Simulation summary

r2SCAN+rVV10 gives Bi3Se2S2 (C2/m, monoclinic) a bulk modulus B_0 of 38 GPa. LDA predicts that Ca2Pd6Si (R-3m, rhombohedral) has a bulk modulus B_0 of 138 GPa. r2SCAN+rVV10 predicts that GaSn2Sb (I-42d) has a bulk modulus B_0 of 47 GPa. r2SCAN+rVV10 predicts that Cu2ReBr6 (P-3) has a bulk modulus B_0 of 20 GPa. r²SCAN gives CuIr24O52 (C2/m, monoclinic) a bulk modulus B_0 of 140 GPa. r2SCAN+rVV10 predicts that GeNb3S6 (P6_322, hexagonal) has a bulk modulus B_0 of 70 GPa. r²SCAN predicts that Ca4Cu3Ga (Amm2, orthorhombic) has a bulk modulus B_0 of 39 GPa. r²SCAN predicts that ScZr3C4 (Pm-3m, cubic) has a bulk modulus B_0 of 214 GPa. r2SCAN+D4 predicts that β-CuI (P-3m1, trigonal) has a bulk modulus B_0 of 23 GPa. In the lab, CuI (F-43m) shows a bulk modulus of 36.6 GPa (powder, high-pressure neutron diffraction). r²SCAN predicts that TaN (P-6m2, hexagonal) has a bulk modulus B_0 of 346 GPa. As measured, TaN (phase not stated) has a bulk modulus of 288 GPa. r²SCAN predicts that Zn11I2O18 (P-3, trigonal) has a bulk modulus B_0 of 135 GPa. r²SCAN predicts that Ba3Ir2O9 (P6_3/mmc, hexagonal) has a bulk modulus B_0 of 64 GPa.